{"formula": "V6FeGe", "sg": "Pm-3, No. 200", "xc": "DFT (r2SCAN)", "width of the spectral range with hyperbolic behavior [eV]": 0.00, "chroma C*": 2, "L* value": 83.2, "a* (+ red, − green)": -1, "colour coordinate b*": 2, "minimum plasma energy over polarizations [eV]": 2.61}
{"formula": "Ti2CoAl8", "sg": "P4/mmm", "xc": "DFT (r2SCAN)", "K_0 [GPa]": 120}
{"formula": "Hf2ZrSi2", "sg": "Cmmm", "xc": "DFT (r2SCAN)", "net magnetization [μB/atom]": 0.0}
{"formula": "GdCoRu", "sg": "Imma", "xc": "DFT (r2SCAN)", "E_f [eV per atom]": -0.2}
{"formula": "BeSiAsP", "sg": "Cc, No. 9", "case": "(010) slab", "xc": "DFT (r2SCAN)", "surface energy [J/m^2]": 1.1}
{"formula": "chalcopyrite CuGaTe2", "sg": "I-42d", "xc": "Slack's formula on r²SCAN's elastic constants", "κ_L (Slack, 300 K) [W/(m K)]": 3.8, "expt.": "thermal conductivity = 5.5 W/(m K) (polycrystal, 97% dense, 300 K, absolute steady-state method)"}
{"formula": "ordered Ti2Ga0.5Al0.5N", "sg": "P-6m2, No. 187", "case": "temperature: 300, mass of: Ga, mass: 114.8", "xc": "Boltzmann equation in r²SCAN, with Ga's mass set to 114.8", "remark": "without scattering by electrons; metallic, and in good metals electrons carry most of the heat; the lattice part leaves out scattering by electrons, so may be too high", "average lattice thermal conductivity at 300 K (BTE, r2SCAN) with the atomic mass of one element changed [W/(m K)]": 17.57, "r2SCAN Boltzmann-transport lattice thermal conductivity κ_l along the best-conducting direction at 300 K after mass substitution on one element [W/(m K)]": 22.67, "smallest principal component of the lattice thermal conductivity tensor at 300 K from the Boltzmann transport equation with r²SCAN and a modified mass for one element [W/(m K)]": 7.37, "ratio of maximum to minimum directional lattice thermal conductivity at 300 K from the Boltzmann transport equation with r2SCAN and an altered atomic mass for one element": 3.08, "mean phonon thermal conductivity of the isotopically pure crystal at 300 K from the Boltzmann transport equation in r2SCAN, with the mass of one element altered [W/(m K)]": 18.57, "lattice thermal conductivity along the a axis at 300 K from the Boltzmann transport equation in r2SCAN with the atomic mass of one element changed [W/(m K)]": 22.67}
{"formula": "SrPd4Si2", "sg": "P42/mnm, No. 136", "case": "(221) slab", "xc": "DFT (r2SCAN)", "surface energy [J/m^2]": 1.2}
{"formula": "Ba2Mn2Sb2O", "sg": "P63/mmc, No. 194", "xc": "r²SCAN+rVV10", "shear modulus [GPa]": 30, "Young's modulus E [GPa]": 76}
{"formula": "W3B2", "sg": "P4/mbm, No. 127", "xc": "r²SCAN, from the optical spectrum", "Drude plasma energy ħω_p [eV]": 6.06}
{"formula": "ScAu4In", "sg": "F-43m, No. 216", "xc": "DFT (r2SCAN)", "shear modulus [GPa]": 34, "Young's modulus E [GPa]": 93}
{"formula": "TmMoO4F", "sg": "P21/c", "case": "(10-2) surface", "xc": "r²SCAN+rVV10", "remark": "4f levels left out", "valence band maximum below the vacuum level [eV]": 8.0}